With EAM (force field), we obtain for L12 Fe3Pt (space group Pm-3m) (+1% biaxial strain in the (111) plane) a strain energy of 2.109 meV/atom and a mean in-plane normal stress in the tension-positive convention of 2.767 GPa.
With MACE-MPA-0+D3(BJ) (machine-learned potential), we obtain for GaBr2I (space group C2/m) (on the lattice of ScBr2I) a bulk modulus of 8 GPa.
With PET-MAD-S 1.6 (machine-learned potential), we obtain for SrAu4Sb2 (space group R-3m) a formation energy from the elements of -0.34 eV per atom.
With r2SCAN meta-GGA, we obtain for monoclinic NiCu2 (space group C2/m) (external pressure of 16 GPa) an average volume per atom of 10.3 Å³ per atom.
With HSEsol, we obtain for FeNi2Ga (space group P4/mmm) (at 5 GPa) a net magnetization of 0.99 μB/atom. As measured, FeNi2Ga (orthorhombic martensite) at ambient pressure has a saturation moment per atom of 0.792 μB (5 K).
Calculations on monoclinic BiSb3Te6 (space group C2) with r2SCAN meta-GGA (remark: doubtful: a label or description may not fit the structure that was computed) yield a D(E) averaged from about 0.4 eV below to about 0.4 eV above EF of 0.561 states/eV per atom.
Calculations on monoclinic C7H4Cl2O (space group P21) with rVV10 yield a Voigt–Reuss–Hill shear modulus of 4.33 GPa, a Hill-averaged Young's modulus of 11.81 GPa and a Poisson's ratio (Hill) of 0.364.
With GGA-PBEsol, we obtain for hexagonal Na2AgCuTe2 (space group P-6m2) a wavenumber of the lowest-lying optical phonon at the Brillouin zone centre (negative if imaginary) of -35.82 cm⁻¹.
With rev-vdW-DF2, we obtain for SO3 (space group P21/c) (+6.75% shear strain between [001] and [010]) an electron band mass of 0.82 m_0.
With MS-B86bl, we obtain for tetragonal DyCu2Si2 (space group I4/mmm) (uniaxially strained by -1% along [001]) a computed energy gap of 0.00 eV.
Calculations on orthorhombic Sr4Ag3Sn (space group Pmm2) (ε_biax = +1% in the (001) plane) with r2SCAN meta-GGA yield a longest Sn bond length in the first coordination shell of 2.952 angstrom and an out-of-plane strain normal to (001) of -0.889 %.
With DFT-LDA, we obtain for T′-La2CuO4 (under +1.2% shear between [100] and [001]) a D(E) averaged from about 0.2 eV below to about 0.2 eV above EF of 0.168 states/eV per atom, a strain energy of 0.326 meV/atom and a tangential stress of 0.627 GPa.
With HSE06 hybrid DFT, we obtain for CuPtF6 (space group P-1) a formation energy from the elements of -1.61 eV per atom.
Calculations on Mo3GaC2 (space group P63/mmc) with r2SCAN meta-GGA yield a formation energy from the elements of -0.06 eV per atom.
Calculations on rhombohedral ordered In0.5Ga0.5As (space group R-3m) (ε_biax = +1.5% in the (11-20) plane) with r2SCAN-L yield a D(E) averaged from about 0.2 eV below to about 0.2 eV above EF of 0.568 states/eV per atom and a Fermi-surface average of vF of 7.020 10⁵ m/s.
Calculations on trigonal Sn2ZrS4Te2 (space group P-3m1) (external pressure of 6 GPa) with r2SCAN+rVV10 yield an average volume per atom of 22.8 Å³ per atom.
With r2SCAN meta-GGA, we obtain for rhombohedral Cd4HgSTe4 (space group R3m) an average volume per atom of 33.2 Å³ per atom.
Calculations on monoclinic Ga2Al2NP3 (space group Cm) (ε_biax = +1% in the (100) plane) with GGA-PBEsol yield an electron band mass of 0.33 m_0.
Calculations on trigonal Hf3SSeTe4 (space group P3m1) (external pressure of 8 GPa) with HSE06+D3(BJ) yield a computed energy gap of 0.00 eV.
With PET-OMat-S (machine-learned potential), we obtain for Ti10Si6C (space group P-31m) an average volume per atom of 14.6 Å³ per atom.
Calculations on cubic ordered Cd0.5Zn0.5Pd (space group Fm-3m) with MACE-MPA-0 (machine-learned potential) (remark: without LO-TO splitting) yield an ω_max(Γ) of 163 cm⁻¹.
Calculations on Pb2MgZnS4 (space group Pmmm) with SevenNet-0 (machine-learned potential) yield a wavenumber of the lowest-lying optical phonon at the Brillouin zone centre (negative if imaginary) of -159.8 cm⁻¹.
With HSE06+D3, we obtain for triclinic C22H10Cl4N2 (space group P-1) (external pressure of 3 GPa) an average volume per atom of 10.6 Å³ per atom. In experiments on C22H10Cl4N2 (P-1) at ambient pressure, the volume is 12.57 Å³/atom (174 K, diffraction).
Calculations on orthorhombic CH4N2Te (space group Pnma) with PET-OMat-S+D3(BJ) (machine-learned potential) yield an average volume per atom of 13.3 Å³ per atom.
With MACE-MPA-0+D3(BJ) (machine-learned potential), we obtain for tetragonal NaInGeS4 (space group I-4) a formation energy from the elements of -0.72 eV per atom.
With RPA@r2SCAN, we obtain for tetragonal AlNb4Mo5 (space group P4/mmm) a formation energy from the elements of -0.09 eV per atom.
With rVV10, we obtain for C4H6N4O3S2 (space group P-1) (-1.5% biaxial strain in the (100) plane) an average volume per atom of 10.5 Å³ per atom. In experiments on unstrained C4H6N4O3S2 (P-1), the volume is 10.81 Å³/atom (100 K, diffraction).
Calculations on YGe2 (space group P6/mmm) (on the lattice of YSi2) with r2SCAN-L yield a computed energy gap of 0.00 eV. Experiment gives unstrained YGe2 (Cc (tetragonal), I41/amd) a band gap of 0 eV (a metal, no gap).
Calculations on rhombohedral ZrTa3C3Si (space group R3m) with MACE-MPA-0 (machine-learned potential) yield a formation energy from the elements of -0.61 eV per atom.
With rMS-RPBEl, we obtain for orthorhombic Ag7Mg (space group Fmmm) a D(E) averaged from about 0.2 eV below to about 0.2 eV above EF of 0.275 states/eV per atom.
With DFT-LDA, we obtain for triclinic C10H10Br2N2 (space group P-1) a harmonic mean of the directional hole effective masses of 3.852 m_0.
With PET-OMat-S+D3(BJ) (machine-learned potential), we obtain for rhombohedral Sb2S2Se (space group R-3m) a Voigt–Reuss–Hill shear modulus of 18.55 GPa, a Hill-averaged Young's modulus of 48.26 GPa, a C11 of 83.08 GPa, a C12 of 33.96 GPa, a C13 of 26.39 GPa and a C33 of 44.99 GPa.